compound, symmetry, case, theory, volume [Å³/atom], observed
YNi4B4, P42/n, -, r2SCAN meta-GGA, 10, -
calcium chloride iodide, P213, -, r2SCAN meta-GGA, 32, -
PbBi2O5, C2/c, -, DFT (PBE), 17, -
TaPtAl, F-43m, -, HSE06 hybrid DFT, 18, -
rhodium orthovanadate, Cc, spin polarisation off, r2SCAN+rVV10, 10, -
CaPd2Al3, P6/mmm, -, r2SCAN+rVV10, 18, -
InF3, R-3c, -, r2SCAN meta-GGA, 15, volume = 15.19 Å³/atom (diffraction)
Y5RuGa, C2, -, r2SCAN meta-GGA, 27, -
YThP2, P4/nmm, -, r2SCAN meta-GGA, 24, -
Rb2TlSbO3, P213, -, r2SCAN meta-GGA, 24, -
LaCuTe2, P3m1, -, r2SCAN+rVV10, 30, -
Cu2AsPS2, C2221, -, r2SCAN meta-GGA, 18, -
LiBaSn3, I-4m2, -, r2SCAN meta-GGA, 30, -
Ga4As3SCl, Pmn21, -, vdW-DF3-opt2, 24, -
Ti2Cu2SiP, P4mm, -, r2SCAN meta-GGA, 13, -
Zn2NBr, Ima2, -, r2SCAN meta-GGA, 18, -